Task: estimate the PET-MAD-S 1.6 (machine-learned potential) result for Zn₃S₂Se (space group No. 156) (+1.2% (112̄0) biaxial strain).
Answer: V/N 20.9 Å³ per atom

Experiment gives ZnO (P63mc) a volume of 11.80 Å³/atom (diffraction).
Task: estimate the optB88-vdW result for rock-salt zinc oxide.
Answer: V/N 10.2 Å³ per atom

Task: estimate the PBEsol result for PdAuSn₈ (space group No. 21).
Answer: V/N 24.6 Å³ per atom

Q: What does optB88-vdW give for niobium disulfide (space group No. 164)?
A: The V/N is 19.5 Å³ per atom.

Q: What does PBEsol give for Sn₂GeTe₃ (space group No. 164) (ε_[0001] = +2%, uniaxial)?
A: The V/N is 29.4 Å³ per atom.

Q: What does PET-OMat-S (machine-learned potential) give for ordered Co₃As₀.₅P₀.₅ (space group No. 5) (-1% (010) biaxial strain)?
A: The V/N is 11.2 Å³ per atom.

Task: estimate the LDA result for Zn₂SO₄ (space group No. 13).
Answer: V/N 13.3 Å³ per atom

Q: What does optB88-vdW give for ordered Ba₀.₇₅Sr₀.₂₅O (space group No. 221) (ε_[001] = +3%, uniaxial)?
A: The V/N is 20.8 Å³ per atom.

In the lab, ScAg (Pm-3m) shows a volume of 19.86 Å³/atom (diffraction).
Task: estimate the optB88-vdW result for B2 ScAg (space group Pm-3m).
Answer: V/N 20.2 Å³ per atom

Q: What does rigid-ion Morse (force field) give for ordered Ge₀.₅Si₀.₅O₂ (space group No. 65)?
A: The V/N is 8.9 Å³ per atom.

In the lab, unstrained MgCr2O4 (I41/amd) shows a volume of 10.31 Å³/atom (diffraction).
Task: estimate the PBEsol result for magnesium chromite (space group No. 141) (+3% (001) biaxial strain).
Answer: V/N 10.2 Å³ per atom

Task: estimate the PET-OMat-S (machine-learned potential) result for NiCdGa4Bi4 (space group C222) (at 1.5 GPa).
Answer: V/N 24.8 Å³ per atom

Q: What does PBE give for FeNiO₃ (space group No. 148) (+1% (101̄0) biaxial strain)?
A: The V/N is 9.3 Å³ per atom.

As measured, SnO2 (P42/mnm) has a volume of 11.92 Å³/atom (diffraction).
Task: estimate the MACE-MPA-0 (machine-learned potential) result for tin dioxide (space group No. 5).
Answer: V/N 27.7 Å³ per atom

In experiments on BP (F-43m), the volume is 11.68 Å³/atom (diffraction).
Task: estimate the rVV10 result for BP (space group R3m).
Answer: V/N 16.7 Å³ per atom

Measurements on ScAlO3 (Pnma) find a volume of 9.30 Å³/atom (diffraction).
Task: estimate the MACE-MPA-0 (machine-learned potential) result for scandium aluminate (space group No. 140).
Answer: V/N 9.6 Å³ per atom

Q: What does PET-MAD-S 1.6 (machine-learned potential) give for Ta₂NbWC₄ (space group No. 160)?
A: The V/N is 11.0 Å³ per atom.

Task: estimate the r2SCAN result for ordered W₀.₇₅Mo₀.₂₅ (space group No. 166) (+1.2% (112̄0) biaxial strain).
Answer: V/N 16.1 Å³ per atom

Task: estimate the MACE-MPA-0 (machine-learned potential) result for ordered Ba₀.₅Sr₀.₅Zr₀.₅Ti₀.₅O₃ (space group No. 216).
Answer: V/N 13.8 Å³ per atom

Task: estimate the MACE-MPA-0 (machine-learned potential) result for ordered GaSe₀.₅S₀.₅ (space group No. 31).
Answer: V/N 25.7 Å³ per atom

Q: What does CHGNet 0.3.0 (machine-learned potential) give for erbium disilicide (space group No. 191) (-1% (0001) biaxial strain)?
A: The V/N is 18.7 Å³ per atom.

Q: What does PBEsol give for Pb₇SnS₄Se₄ (space group No. 65) (-0.5% (100) biaxial strain)?
A: The V/N is 26.7 Å³ per atom.

Q: What does MACE-MPA-0+D3(BJ) (machine-learned potential) give for ordered SrHf₀.₅Zr₀.₅O₃ (space group No. 87) (-2% (110) biaxial strain)?
A: The V/N is 13.5 Å³ per atom.

Q: What does GFN1-xTB (tight binding) give for ordered W₀.₅Mo₀.₅SSe (space group No. 8) (+1% (100) biaxial strain)?
A: The V/N is 18.5 Å³ per atom.

Task: estimate the PBE+D3 result for Al₃P₂As (space group No. 21) (+2.4% (001) biaxial strain).
Answer: V/N 21.9 Å³ per atom

Q: What does PBEsol give for ScTaZnAs (space group No. 59)?
A: The V/N is 18.2 Å³ per atom.

Task: estimate the PBEsol result for La₃Ni₄Si₄ (space group No. 71) (-1% (001) biaxial strain).
Answer: V/N 17.8 Å³ per atom

Experiment gives unstrained Se (P3121) a volume of 27.26 Å³/atom (diffraction).
Task: estimate the r2SCAN+rVV10 result for t-selenium (-2.4% (0001) biaxial strain).
Answer: V/N 25.9 Å³ per atom

Task: estimate the PET-OMat-S (machine-learned potential) result for NbW₂Mo (space group No. 47).
Answer: V/N 16.5 Å³ per atom

Q: What does RPBE+D3 give for Ga4TeSe3 (space group P3m1) (-3% biaxial strain in the (0001) plane)?
A: The V/N is 25.8 Å³ per atom.

Measurements on BaPbO3 (Imma) find a volume of 15.44 Å³/atom (diffraction).
Task: estimate the MACE-MPA-0 (machine-learned potential) result for orthorhombic perovskite barium metaplumbate.
Answer: V/N 16.4 Å³ per atom

Measurements on K2AgF4 (Cmce) find a volume of 17.95 Å³/atom (200 K, diffraction).
Task: estimate the PET-MAD-S 1.6 (machine-learned potential) result for potassium tetrafluoroargentate(II) (space group No. 12).
Answer: V/N 16.8 Å³ per atom